## Ta5W3 [No. 65]
EAM (force field) results
remark: without LO-TO splitting
highest phonon wavenumber at q = 0 (without LO–TO splitting): 193 cm-1

## In2TaNbO8 [No. 3]
DFT-r2SCAN results
minimum first-shell distance around Ta: 1.896 Å
maximum first-shell Ta–neighbour separation r_max: 2.129 Å

## BeZn2SeS2 [No. 156]
DFT (LDA) results
calculated electronic band gap: 1.86 eV

## Cd2Hg2S3Se [No. 38]
DFT-HSE06 results
calculated minimum direct energy gap: 1.020 eV
orientationally averaged effective hole mass (harmonic average): 0.247 m_0

## Rb2TeO3 [No. 150], -1.5% isotropic strain within the (0001) plane
HISS results
remark: without LO-TO splitting
highest phonon wavenumber at q = 0 (without LO–TO splitting): 832 cm-1

## MgZnHgO3 [No. 10], -2% strain applied along the [001] axis
DFT-PBEsol results
strain energy: 1.337 meV/atom
σ_uniaxial (tensile > 0): -1.783 GPa

## BaTaNO2 [P4mm]
DFT-PBEsol results
bulk elastic modulus: 146 GPa

## Ti2AgZn [I4/mmm]
DFT-HSE06 results
atomic volume: 16.2 A^3/atom

## Ti2Se [No. 194]
DFT-HSE06 results
atomic volume: 17.2 A^3/atom
lab value: Ti2Se (Pnnm): volume = 16.46 Å³/atom (diffraction)

## Sc3Y2Al2N7 [R-3m]
PET-OMat-S (machine-learned potential) results
remark: without LO-TO splitting
highest phonon wavenumber at q = 0 (without LO–TO splitting): 662 cm-1

## black P [No. 64], ε = -2.25% along [100], all other strain components zero
LDA (VWN) results
average DOS within approximately ±0.2 eV of the Fermi level: 0.043 states/eV per atom

## MoTe2 [No. 187]
rVV10 results
atomic volume: 29.0 A^3/atom
lab value: MoTe2 (P63/mmc): volume = 24.96 Å³/atom (diffraction)

## Pt2InGa [No. 123]
DFT-PBEsol results
remark: without LO-TO splitting
highest phonon wavenumber at q = 0 (without LO–TO splitting): 185 cm-1

## Sr2Zn4InGaGe2 [No. 38]
DFT-HSE06 results
lowest Γ-point phonon frequency excluding acoustic modes (imaginary reported as negative): 63.01 cm-1

## ullmannite-type IrSbSe [No. 198]
DFT-HSE06 results
calculated electronic band gap: 1.92 eV

## K2SnZn2Te4 [No. 12]
r²SCAN+SOC results
atomic volume: 33.1 A^3/atom

## Ta2Zr [No. 12]
DFT-HSE06 results
average DOS within approximately ±0.4 eV of the Fermi level: 0.984 states/eV per atom

## Ag3AsSe4 [No. 215], -2.4% isotropic strain within the (111) plane
HISS results
strain energy: 6.267 meV/atom
mean in-plane stress σ∥ (positive = tensile): -1.577 GPa

## BaSr2La4O9 [No. 146]
DFT-r2SCAN results
orientationally averaged effective hole mass (harmonic average): 1.923 m_0
highest Γ-point phonon frequency of the simulation cell: 606.8 cm-1
enthalpy of mixing ΔH_mix from the R3 end members Ba3La4O9 and Sr3La4O9: -1.894 meV/atom

## VCuAu2 [No. 119]
DFT-r2SCAN results
remark: not the ground state
calculated density: 13.66 g cm⁻³
mean nearest-neighbour distance: 2.778 Å
a-axis lattice constant: 3.928 Å
lattice parameter c: 8.010 Å
mean distance between the gold site and the 12 closest atoms: 2.796 Å

## Mn3Pb [No. 194]
DFT-r2SCAN results
remark: doubtful
lowest Γ-point phonon frequency excluding acoustic modes (imaginary reported as negative): 68.04 cm-1

## Pt3Au [No. 187]
DFT-PBEsol results
electrical resistivity at 300 K: 15.2 micro-ohm cm

## NbRh2Hg [No. 139], -2% isotropic strain within the (001) plane
DFT-r2SCAN results
remark: without LO-TO splitting
highest phonon wavenumber at q = 0 (without LO–TO splitting): 201 cm-1

## Zr4NiCu [No. 97]
MACE-MPA-0 (machine-learned potential) results
remark: without LO-TO splitting
highest phonon wavenumber at q = 0 (without LO–TO splitting): 187 cm-1

## Be4Se3O [No. 215], ε = +2% along [110], all other strain components zero
DFT (LDA) results
strain energy: 3.362 meV/atom
σ_uniaxial (tensile > 0): 3.899 GPa

## BaPdZn2 [R-3m]
optB88-vdW results
elastic stiffness coefficient c13: 31.05 GPa
elastic stiffness coefficient c33: 85.63 GPa
elastic stiffness coefficient c44: 15.57 GPa
Hill-averaged Poisson ratio: 0.340
polycrystalline longitudinal elastic wave velocity vl: 3.621 km s⁻¹
transverse wave speed cT in a polycrystalline solid: 1.785 km s⁻¹

## Ga5AlN6 [P3m1]
GFN1-xTB (tight binding) results
atomic volume: 12.9 A^3/atom

## In3SbSe2 [No. 71], 0.5 GPa
DFT-PBEsol results
atomic volume: 25.2 A^3/atom

## AlInGa2N2As2 [No. 6], biaxially strained by +4.5% in the (001) plane, cell otherwise fixed
DFT-r2SCAN results
remark: without LO-TO splitting
highest phonon wavenumber at q = 0 (without LO–TO splitting): 524 cm-1

## Cu3TaTe4 [No. 215]
DFT-r2SCAN results
formation energy from the elements: -0.33 eV atom⁻¹

## NaLi3B2F10 [No. 12], biaxially strained by +1% in the (001) plane, cell otherwise fixed
DFT-HSE06 results
mean nearest-neighbour distance: 1.621 Å
minimum first-shell distance around F: 1.391 Å
maximum first-shell F–neighbour separation r_max: 2.002 Å

## Y2BiO2 [No. 139], biaxially strained by +2.4% in the (100) plane, cell otherwise fixed
DFT-r2SCAN results
remark: doubtful
strain energy: 10.67 meV/atom